Computed values

Task: estimate the MACE-MPA-0 (machine-learned potential) result for Zr3PtNiAgAl3 (space group P-62c).
Answer: transverse speed of sound in a polycrystal 2.393 km/s and elastic Debye temperature 308.1 K

Q: What does SevenNet-l3i5+D3(BJ) (machine-learned potential) give for Zn₂SnGeP₄ (space group C2, no. 5) (C2 order)?
A: The transverse speed of sound in a polycrystal is 2.510 km/s and the elastic Debye temperature is 303.7 K.

Task: estimate the PET-MAD-S 1.6 (machine-learned potential) result for MgRh4Al3 (space group I41/amd).
Answer: transverse speed of sound in a polycrystal 3.692 km/s and elastic Debye temperature 511.5 K

Task: estimate the DFT-r2SCAN result for Ni₂FeGaN (nickel iron gallium nitride) (space group P4/mmm, no. 123).
Answer: transverse speed of sound in a polycrystal 3.267 km/s and elastic Debye temperature 494.1 K

Q: What does DFT-r2SCAN give for the Ti-Co-Al compound Ti₂Co₄Al₃ (space group P3̄m1, no. 164)?
A: The transverse speed of sound in a polycrystal is 3.829 km/s and the elastic Debye temperature is 541.6 K.

Task: estimate the SevenNet-l3i5 (machine-learned potential) result for AgInTe₂ (silver indium telluride) (space group Pca2₁, no. 29).
Answer: transverse speed of sound in a polycrystal 1.295 km/s and elastic Debye temperature 132.8 K
As measured, AgInTe2 (I-42d) has a transverse speed of sound of 1.504 km/s (polycrystal, 295 K, ultrasonic pulse-echo) and a Debye temperature of 155.9 K (extrapolated to 0 K).

Task: estimate the DFT-PBEsol result for CuPt4Ni3 (space group I4/mmm).
Answer: transverse speed of sound in a polycrystal 2.400 km/s and elastic Debye temperature 341.1 K

Task: estimate the DFT-PBEsol result for Ag₃NbSe₃Te (space group R3m, no. 160).
Answer: transverse speed of sound in a polycrystal 1.487 km/s and elastic Debye temperature 161.2 K

Q: What does DFT-PBEsol give for the Cr-Ir compound Cr₇Ir (space group P4/mmm, no. 123) (remark: doubtful)?
A: The transverse speed of sound in a polycrystal is 3.523 km/s and the elastic Debye temperature is 515.6 K.

Q: What does DFT-PBEsol give for the Mn-Co-Zn compound Mn₅CoZn₄ (space group P4/mmm, no. 123)?
A: The transverse speed of sound in a polycrystal is 2.958 km/s and the elastic Debye temperature is 424.2 K.

Q: What does PET-OMat-S (machine-learned potential) give for LaFeIrSi2 (space group C2)?
A: The transverse speed of sound in a polycrystal is 3.147 km/s and the elastic Debye temperature is 402.6 K.

Task: estimate the PET-OMat-S (machine-learned potential) result for Sr4MgZn3Ge4 (space group C2/m).
Answer: transverse speed of sound in a polycrystal 2.478 km/s and elastic Debye temperature 275.8 K